Computed values

compound & space group & case & functional & remark & result & expt. \\
\hline
TaWMo & Fmm2 & +1.5% biaxial strain in the (001) plane & MACE-MPA-0 (machine-learned potential) & - & cell volume per atom 17 Å3/atom & - \\
MnCo & P4/mmm & -3% biaxial strain in the (110) plane & PBEsol & - & cell volume per atom 10 Å3/atom & - \\
LiNbS$_{3}$ & Cc & under 16 GPa & PET-OMAD-S (machine-learned potential) & - & cell volume per atom 15 Å3/atom & - \\
Ga$_{5}$AlSb$_{6}$ & P3m1 & under 3 GPa & r²SCAN+rVV10 & - & hole eff. mass (directional harmonic avg.) 0.104 m₀ & - \\
rhombohedral V$_{2}$O$_{3}$ & - & - & PBE & doubtful & DOS near E$_{F}$ (about ±0.2 eV) 0.266 states/eV per atom; spin polarization near the Fermi level 31.31 % & - \\
RuWTi$_{2}$O$_{8}$ & Cm & - & PET-MAD-S 1.6 (machine-learned potential) & - & Hill shear modulus 64.45 GPa; E$_{VRH}$ 171.0 GPa; ν (Hill average) 0.327; v$_{L}$ (polycrystal) 6.571 km s⁻¹; shear sound speed (polycrystalline) 3.333 km s⁻¹; Debye temperature derived from elastic moduli 484.1 K & - \\
GaAl$_{4}$As$_{4}$Bi & R3m & - & MACE-MPA-0 (machine-learned potential) & - & stiffness matrix element C44 24.10 GPa & - \\
Ta$_{2}$O$_{5}$ & Pmm2 & ε = -3.6% along [010], all other strain components zero & HSEsol & - & calculated energy gap 3.6 eV & unstrained Ta2O5 (orthorhombic): band gap = 4.1 eV \\
Cd$_{3}$ZnTe$_{4}$ & P$\bar{4}$3m & - & Stillinger-Weber (force field) & - & Hill shear modulus 20.49 GPa; E$_{VRH}$ 53.45 GPa; stiffness matrix element C11 66.87 GPa; stiffness matrix element C12 34.77 GPa; stiffness matrix element C44 24.13 GPa; ν (Hill average) 0.304 & - \\
trigonal Te & P3$_{2}$21 & ε = +3.6% along [0001], all other strain components zero & PBE+D3(BJ) & without LO-TO splitting & highest-frequency Γ mode without LO–TO splitting 122 1/cm & unstrained Te (P3221): highest zone-centre phonon = 141 cm⁻¹ (Raman at room temperature) \\
wurtzite CdTe & P6$_{3}$mc & (0001)-plane biaxial strain: +1.6%, cell clamped out of plane & PBEsol & without LO-TO splitting & highest-frequency Γ mode without LO–TO splitting 139 1/cm & unstrained CdTe (F-43m): highest zone-centre phonon = 141 cm⁻¹ (Raman scattering) \\
trigonal ordered GaTe₀.₂₅Se₀.₂₅S₀.₅ & P3m1 & -1.2% biaxial strain in the (0001) plane & LDA & - & calculated smallest direct gap 0.192 eV & - \\
WS$_{2}$ & - & nanosheet & PBEsol & - & in-plane ⟨Y$_{2D}$⟩ 148.6 N/m & - \\
In$_{4}$Ga$_{4}$SSe$_{7}$ & P3m1 & - & PBE+D3(BJ) & - & formation enthalpy -0.5 eV/atom & - \\
Na2LiF3 & P-3m1 & - & PBEsol+D3(BJ) & without LO-TO splitting & highest-frequency Γ mode without LO–TO splitting 525 1/cm & - \\
TiGe & F$\bar{4}$3m & - & SCAN & - & calculated energy gap 0.4 eV & - \\
Hf$_{2}$CN & R$\bar{3}$m & (0001) biaxial strain, ε = -1% & PBEsol & doubtful & E$_{strained}$ − E$_{unstrained}$ 4.253 meV per atom & - \\
Ag$_{2}$Ga$_{2}$SeS$_{3}$ & P1 & - & r²SCAN & - & cell volume per atom 22 Å3/atom & - \\
Sr$_{2}$GaMnO$_{5}$F & Pmmm & under +4.5% shear between [100] and [001] & PW91+U & not the ground state & highest spin moment of any atom 3.015 μB & - \\
Ag2FeSi2O6 & Fdd2 & - & r²SCAN & - & highest spin moment of any atom 3.620 μB & - \\
EuSrS$_{2}$ & P4/mmm & - & r²SCAN & - & DOS near E$_{F}$ (about ±0.2 eV) 0.265 states/eV per atom; mean magnitude of the group velocity on the Fermi surface 1.297 10⁵ m/s; spin polarization near the Fermi level 90.67 %; highest spin moment of any atom 6.817 μB & - \\
Hg$_{3}$S$_{2}$Se & Cm & - & Stillinger-Weber (force field) & without LO-TO splitting & highest-frequency Γ mode without LO–TO splitting 343 1/cm & - \\
Co$_{2}$Ni$_{2}$GeSi$_{3}$ & Pm & under uniaxial strain of +2% in the [001] direction & PBEsol & - & a 5.231 Å; lattice parameter b 3.103 Å; unit cell dimension c 5.903 Å; mass per unit volume 6.795 g/cm³; ⟨d$_{NN}$⟩ 2.276 Å; minimum first-shell distance around Si 2.242 Å & - \\
Mn$_{2}$Co$_{3}$Ni$_{3}$ & Pmm2 & under +2.25% shear between [100] and [001] & PBEsol & - & ⟨d$_{NN}$⟩ 2.414 Å; minimum first-shell distance around Ni 2.421 Å; maximum first-shell bond length around nickel 2.492 Å & - \\